Calculated properties

[PBEsol] Na2AcLuSe4 [P2/m]: cell volume per atom = 26.9 Å³/atom
[HSE06] ordered BaAgBiSe2.5S0.5 [No. 6]: crystal density = 6.426 g cm⁻³, mean nearest-neighbor separation = 2.855 Å, cell length a = 8.810 Å, length of lattice vector b = 4.285 Å, c-axis lattice parameter = 9.443 Å, cell angle beta (conventional cell) = 104.5 deg
[r2SCAN] NiPtAl2 [No. 123], lattice fixed to that of RuPtAl2 (remark: without LO-TO splitting): highest-frequency Γ mode without LO–TO splitting = 316 1/cm
[PBEsol] AgAu5Cd2 [No. 139]: average DOS within approximately ±0.2 eV of the Fermi level = 0.297 states/eV per atom
[r2SCAN] Mg5SeTe4 [I-4m2], -2% biaxial strain in the (001) plane: low-frequency dielectric constant = 7.2
[BEEF-vdW] ZnAlAsSe [No. 160]: bulk elastic modulus = 59 GPa
[GW (G₀W₀@HSE06)] KBa2SbO5 [No. 71], lattice fixed to that of KBa2BiO5: calculated band gap = 4.39 eV
[r2SCAN] SnB2TiO6 [No. 148], (11-20)-plane biaxial strain: +1.6%, cell clamped out of plane: wavenumber of the lowest-lying optical phonon at the Brillouin zone centre (negative if imaginary) = -111.8 1/cm, mean high-frequency relative permittivity = 5.174, n∞ (orientational average) = 2.275
[WC] orthorhombic tridymite (SiO2) [No. 20], (100)-plane biaxial strain: +2%, cell clamped out of plane: calculated band gap = 6.10 eV; vs experiment: unstrained SiO2 (phase not stated): band gap = 9.0 eV (300 K)
[r2SCAN] InSnF5 [No. 71]: mean high-frequency relative permittivity = 2.587, n∞ (orientational average) = 1.609
[GW (G₀W₀@r2SCAN)] GaAl2N3 [No. 44]: calculated direct gap Eg,dir = 4.865 eV; vs experiment: GaAl2N3 (alloy, P63mc): band gap = 4.87 eV (film, optical transmittance and reflectance)
[PBEsol] Cs2PtSSe [No. 44]: cell volume per atom = 29.6 Å³/atom
[r2SCAN] Ge5Si [No. 4]: harmonic average of the effective mass of holes over crystal directions = 0.292 m_e, VRH shear modulus G = 57.58 GPa, Young's modulus E in the Hill approximation = 134.2 GPa, Poisson's ratio (Voigt–Reuss–Hill average) = 0.165, empirical-model Hv = 8.694 GPa
[PET-OMat-S (machine-learned potential)] cubic perovskite KTaO3 (remark: without LO-TO splitting): highest-frequency Γ mode without LO–TO splitting = 507 1/cm; vs experiment: highest zone-centre phonon = 543 cm⁻¹ (powder, 300 K, infrared reflectivity)
[PBEsol] Ti3V2CrN6 [No. 12]: cell volume per atom = 8.8 Å³/atom
[SG4] MnGaSi [No. 139], biaxially strained by -2% in the (001) plane: average DOS within approximately ±0.2 eV of the Fermi level = 0.723 states/eV per atom, strain energy per atom = 10.52 meV atom⁻¹, ⟨σ∥⟩ (tension positive) = -6.618 GPa
[HSE06] Ba2AlGeP [P21/m]: calculated direct gap Eg,dir = 0.307 eV
[BLYP] PbVO2H [No. 123] (remark: not the ground state): cell volume per atom = 12.5 Å³/atom
[PBEsol+DMFT] Ir2TiAl4 [No. 166]: largest lasting magnetic moment of any d shell in the paramagnetic regime = 0.110 μB, largest instantaneous d-shell moment m_inst = 1.586 μB, quasiparticle mass renormalization = 1.074
[r2SCAN] CsZn4BiAs2 [No. 123], under 0.5 GPa pressure: average DOS within approximately ±0.2 eV of the Fermi level = 0.072 states/eV per atom
[r2SCAN] Hf2TiZr6Ag3 [No. 65], (001)-plane biaxial strain: +3%, cell clamped out of plane: average DOS within approximately ±0.4 eV of the Fermi level = 0.903 states/eV per atom, strain energy per atom = 24.56 meV atom⁻¹, ⟨σ∥⟩ (tension positive) = 5.865 GPa
[SevenNet-l3i5 (machine-learned potential)] YScAg2Ge2 [No. 156]: VRH shear modulus G = 34.80 GPa, Young's modulus E in the Hill approximation = 92.02 GPa, elastic constant C11 = 149.6 GPa, elastic constant C12 = 82.48 GPa, elastic constant C13 = 59.57 GPa, elastic constant C33 = 100.3 GPa
[BEEF-vdW] ordered Ga0.4Sc0.4Al0.2N [No. 160]: cell volume per atom = 10.2 Å³/atom
[PBEsol] HfSiO4 [No. 186], lattice fixed to that of TiSiO4: calculated band gap = 5.06 eV; vs experiment: unstrained HfSiO4 (amorphous): band gap = 6.0 eV
[PBEsol] CrTiCoSi [F-43m]: Debye temperature from elastic wave velocities = 552.8 K
[HSE06] ZrCdZn2 [No. 216]: average DOS within approximately ±0.2 eV of the Fermi level = 0.311 states/eV per atom, ⟨vF⟩ = 5.806 10⁵ m/s
[vdW-DF3-opt2] Hf2VMo2 [No. 166]: calculated band gap = 0.00 eV
[LDA] YAuCuSi2 [No. 119]: E_f = -0.68 eV/atom
[PBEsol] KS8 [I4/mmm]: wavenumber of the lowest-lying optical phonon at the Brillouin zone centre (negative if imaginary) = -216.0 1/cm
[HISS+SOC] CsSiTe3 [No. 2]: cell volume per atom = 41.2 Å³/atom
[r2SCAN] Li2Ga2SeTe3 [C2]: harmonic average of the effective mass of holes over crystal directions = 0.399 m_e
[r2SCAN] ordered MgAl1.5Ga0.5O4 [No. 166]: E_f = -3.03 eV/atom